DFT results

- NbVO₅ (space group Cc): PBEsol atomic volume 11.2 Å³ per atom
- CoZr₄N₅ (space group I4/m), AFM, alternating (110) planes: r2SCAN+rVV10 electronic DOS in a window of about ±0.4 eV centered on the Fermi energy 0.276 states/eV per atom, max. atomic spin moment ms 2.083 Bohr magnetons
- CaSbO₃ (space group R-3), shear strain of +1.5% between the [11-20] and [0001] directions: PBE0 lowest photon energy hν with α ≥ 10 μm⁻¹ 3.847 eV, reflectance at 589 nm 13.79 %, n at 589 nm 2.182, extinction coefficient at 589 nm 0.000, n at 193 nm 2.410, extinction coefficient at 193 nm 0.636
- In₄PAs₃ (space group Amm2): optB88-vdW atomic volume 29.2 Å³ per atom
- L10 NiPt (space group P4/mmm): r2SCAN+SOC electronic DOS in a window of about ±0.2 eV centered on the Fermi energy 1.029 states/eV per atom, max. atomic spin moment ms 0.888 Bohr magnetons, largest orbital moment magnitude on any atom 0.096 Bohr magnetons; vs observed: Ni0.5Pt0.5 (alloy, Fm-3m): ordered moment 0.28 μB (for Ni, magnetic diffuse neutron scattering)
- Sc₂GeTe (space group I-42d): HSE06 calculated Eg 1.02 eV
- ZrPdSi (space group Pnma): r2SCAN calculated Eg 0.00 eV
- Cs₃RhF₆ (space group Fm-3m): PBEsol formation energy -2.33 eV per atom
- MoPtSi (space group Cmmm): HISS+SOC electronic DOS in a window of about ±0.2 eV centered on the Fermi energy 0.282 states/eV per atom
- BaCaAl4O8 (space group Pm), -2.25% biaxial strain in the (100) plane: HSE06 a-axis lattice constant 5.684 angstrom, unit-cell edge length b 3.742 angstrom, lattice constant c 7.284 angstrom, calculated density 4.499 g/cc, average nearest-neighbour interatomic distance 1.954 angstrom, shortest Ca–X distance (X in the first shell) 2.451 angstrom
- Sc₃InN₄ (space group Pm-3m), +2% (001) biaxial strain, out-of-plane dimension fixed: LAK calculated minimum direct energy gap 1.306 eV
- rhenium(VI) fluoride (space group R-3), under an applied pressure of 4 GPa: LDA net magnetization 0.14 Bohr magnetons per atom
- CdPd₂Ag (space group Fm-3m): LDA electronic DOS in a window of about ±0.2 eV centered on the Fermi energy 0.242 states/eV per atom, average Fermi velocity 8.514 10⁵ m/s
- CoGe2 (space group I4/mcm): r2SCAN electronic DOS in a window of about ±0.2 eV centered on the Fermi energy 0.395 states/eV per atom, G_VRH 76.81 GPa, Hill Young's modulus EH 197.1 GPa, single-crystal elastic constant C11 312.1 GPa, single-crystal elastic constant C12 67.77 GPa, single-crystal elastic constant C13 81.99 GPa
- Mg₃Al₂O₆ (space group R3m): LDA (remark: doubtful: it includes the strain energy of another functional's geometry) formation energy -2.94 eV per atom
- Hf4Fe3Rh (space group P4/mmm): HSE12s (remark: doubtful) atomic volume 17.7 Å³ per atom
- Hf₃Ru (space group Pm-3n), constrained to the Nb₃Ru lattice: r2SCAN average nearest-neighbour interatomic distance 2.646 angstrom, avg. NN distance at the Hf site (14 neighbors) 2.986 angstrom
- CdHg2ZnS4 (space group P1): Stillinger-Weber (force field) polycrystalline transverse sound velocity 2.094 km/s, Debye temperature from elastic constants 243.3 K
- GdCuGe (space group P6₃/mmc): PBEsol a-axis lattice constant 4.193 angstrom, lattice constant c 7.457 angstrom, calculated density 8.581 g/cc, average nearest-neighbour interatomic distance 2.633 angstrom
- PbO (space group Fm-3m), on the lattice of BaO: r2SCAN0 calculated minimum direct energy gap 1.419 eV; vs observed: unstrained PbO (P4/nmm): smallest direct gap 2.84 eV (300 K, optical absorption)
- Ga₂TeS (space group P4/mmm), constrained to the Al₂TeS lattice: LDA (remark: without LO-TO splitting) top zone-centre optical mode 205 cm-1
- K₂BaPtO₄ (space group I-4m2), +2% isotropic strain within the (001) plane: r2SCAN out-of-plane strain normal to (001) -1.333 %
- MgCdS₂ (space group Pmc2₁): SCAN (remark: doubtful: it includes the strain energy of another functional's geometry) formation energy -1.23 eV per atom
- Ru₃Ni₂Cu (space group P3m1): MACE-MPA-0 (machine-learned potential) G_VRH 104.2 GPa, Hill Young's modulus EH 270.4 GPa, single-crystal elastic constant C11 388.4 GPa, single-crystal elastic constant C12 166.3 GPa, single-crystal elastic constant C13 133.6 GPa, single-crystal elastic constant C33 366.2 GPa
- BaSrSbCl (space group R3m): AFQMC cohesive energy per atom 3.746 eV per atom
- CaSnCd₂O₄ (space group Aem2): MACE-MPA-0+D3(BJ) (machine-learned potential) compression modulus 95 GPa
- tellurium (space group Pm-3m): PET-MAD-S 1.6 (machine-learned potential) G_VRH 8.96 GPa, Hill Young's modulus EH 25.29 GPa, Hill-averaged Poisson ratio 0.412; vs observed: Te (P3121): Young's modulus 41.4 GPa; Te (hexagonal, P3121): Poisson's ratio 0.33; Te (trigonal, P3121): shear modulus 16 GPa
- Sc₄AsS₄ (space group I4/m): MACE-MPA-0 (machine-learned potential) formation energy -1.77 eV per atom
- CdO (space group Fm-3m), -3% uniaxial strain along [001]: LDA electronic DOS in a window of about ±0.2 eV centered on the Fermi energy 0.144 states/eV per atom, E(ε) − E(0) 7.300 meV atom⁻¹, longitudinal stress in uniaxial tension (+) or compression (−) -6.475 GPa
- Hf₂ZrTiN₄ (space group C2/m): PBEsol electronic DOS in a window of about ±0.2 eV centered on the Fermi energy 0.356 states/eV per atom
- La₃NiN₃ (space group P4/mmm): MACE-MPA-0 (machine-learned potential) atomic volume 17.5 Å³ per atom
- V5CdC2 (space group Immm): PBEsol (remark: without LO-TO splitting) top zone-centre optical mode 672 cm-1